Simulation summary

crystal	symmetry	case	method	remark	result	experiment
monoclinic Sn₃As₂P	C2/m	-	r²SCAN+rVV10	-	density 5.473 g/cm³; mean distance to the nearest neighbour 2.598 Å; lattice constant a 16.36 Å; lattice constant b 4.027 Å; lattice constant c 10.00 Å; β of the conventional cell 98.61 °	-
monoclinic Nb₃W₅	C2	-	SevenNet-l3i5 (machine-learned potential)	without LO-TO splitting	top optical phonon 211 cm-1	-
tetragonal Cu₂ZnHfSe₄	I-4	-	HSE06	-	energy of formation -0.80 eV/atom	-
rhombohedral NiSnF₆	R-3	-1% uniaxial strain along [0001]	GGA-PBEsol	-	volume 13.1 Å³/atom	unstrained NiSnF6 (R-3): volume = 13.18 Å³/atom (diffraction)